trigonal gallium aluminum antimonide (GaAlSb<sub>2</sub>) in P3m1, #156, start: HSE06 / GW (G₀W₀@HSE06) / calculated bandgap 1.12 eV
NbI2Cl3 in Pmn21 / r²SCAN+rVV10 / mean atomic volume 35.0 Å³/atom
monoclinic BaBe<sub>2</sub>P<sub>2</sub>O<sub>8</sub> in P2<sub>1</sub>/c, #14 / DFT (r2SCAN) / mean atomic volume 12.4 Å³/atom
h-boron nitride in P6<sub>3</sub>/mmc, #194 / hybrid DFT (HSE06) / calculated bandgap 5.54 eV; vs measured: band gap 5.96 eV (hexagonal)
tetragonal GaCuGeTe<sub>4</sub> in I-4, #82 / r²SCAN+rVV10 / calculated Kane energy E<sub>P</sub> of the lowest direct interband transition 2.57 eV
L12 Au<sub>3</sub>Ag / isotropic Eliashberg theory in PBEsol / T<sub>c</sub> (isotropic Migdal–Eliashberg) 0.0 K
rhombohedral Ca<sub>2</sub>NCl (calcium nitride chloride) in R-3m, #166 / DFT (r2SCAN) / mean atomic volume 18.9 Å³/atom
orthorhombic niobium nickel boride (NbNiB<sub>2</sub>) in Pnma, #62, element: Ni / r²SCAN, harmonic / r2SCAN-calculated lowest optical vibrational frequency at Γ (minus sign for imaginary modes) 142 1/cm / highest zone-centre mode frequency from r²SCAN, neglecting LO–TO splitting 737 1/cm / min. cell-doubling phonon freq. (r2SCAN, imaginary as negative) 87 1/cm / r2SCAN most negative phonon frequency (0 if no imaginary modes) 0 1/cm / maximum phonon frequency (r2SCAN) 752 1/cm / mean vibrational frequency from the r²SCAN functional 404 1/cm
monoclinic CsHBr<sub>4</sub> in C2/m, #12 / DFT (r2SCAN) / formation energy from the elements -0.82 eV/atom
Cs2GeTe2S in C2/m / r²SCAN+rVV10 / pressure derivative of the average refractive index (dn/dP) 100.94 10⁻³ per GPa / highest photoelastic stress coefficient 102.2 per TPa / highest AO figure of merit for longitudinal acoustic waves 454.89 10⁻¹⁵ s³/kg / Brillouin figure (n⁷p²/ρv)_max 1313 10⁻⁹ m² s/kg
eta-MgZn2 in P63/mmc / r²SCAN, for the best-conducting or the mean polarisation / first plasmon energy E<sub>p</sub> (best-conducting or mean polarisation) 12.20 eV
NaSr2Sn3 in Cmcm / r²SCAN+rVV10 / net magnetization 0.00 μB per atom
orthoenstatite magnesium metasilicate / DFT (r2SCAN) (remark: without LO-TO splitting) / top zone-centre optical mode 1150 1/cm; vs measured: highest zone-centre phonon 1152 cm⁻¹ (60 K, polarised infrared reflectance)
rhombohedral lead gold telluride (PbAuTe<sub>3</sub>) in R3m, #160, nonmagnetic calculation / optB86b-vdW / mean atomic volume 29.1 Å³/atom
tetragonal Zr-Bi compound Zr<sub>2</sub>Bi in I4/mmm, #139 / r²SCAN+rVV10 / net magnetization 0.00 μB per atom
monoclinic lithium calcium copper antimonide (LiCa<sub>2</sub>CuSb<sub>4</sub>) in Pm, #6 / r²SCAN+rVV10 / theoretical density 5.44 g/cc / energy relative to competing phases 61 meV per atom / E<sub>coh</sub> 3.32 eV/atom / total density of states (TDOS) at E<sub>F</sub> 0.39 per eV per atom
orthorhombic ScTeCl in Pmmn, #59 / r²SCAN+D4 / ε(0) 15.5
tetragonal potassium magnesium hydride (K<sub>2</sub>MgH<sub>4</sub>) in I4/mmm, #139 / DFT (r2SCAN) / formation energy from the elements -0.35 eV/atom
monoclinic GaZn<sub>2</sub>Te<sub>2</sub>Cl<sub>3</sub> in C2, #5 / perturbation theory for the dielectric response (r²SCAN) / optical dielectric constant entering the Fröhlich polaron model 4.44
tetragonal VB<sub>2</sub> (vanadium diboride) in I4<sub>1</sub>/amd, #141 / DFT (r2SCAN) / r2SCAN electron-phonon resistivity at room temperature in the lowest-resistivity direction 12.38 micro-ohm cm / resistivity ratio of the least conductive to the most conductive direction at the r2SCAN level 1.03 / phonon-limited electrical resistivity at 77 K from the Ziman formula 0.60 micro-ohm cm / phonon-limited (1/ρ)(dρ/dT) at room temperature from r2SCAN 0.469 % per K / Drude relaxation time at room temperature (r2SCAN) 11.0 fs / r2SCAN plasma frequency 5.94 eV
AcGeTe6 in Cm / r²SCAN+D4 / net magnetization 0.00 μB per atom
tetragonal silver gallium tin selenide (AgGaSnSe<sub>4</sub>) in I-4, #82 / DFT (r2SCAN) / mean atomic volume 27.3 Å³/atom
triclinic NbTa<sub>2</sub>N<sub>3</sub>S<sub>3</sub> in P-1, #2 / DFT (r2SCAN) / averaged effective mass of the heavier carrier type (electron or hole) 0.56 m_e
tetragonal CdLiPSe<sub>4</sub> in I-4, #82 / r²SCAN, static, by perturbation theory / static Kurtz–Perry coefficient d<sub>KP</sub> 20.53 pm/V / max. static d<sub>eff</sub> (all polarizations parallel) 28.04 pm/V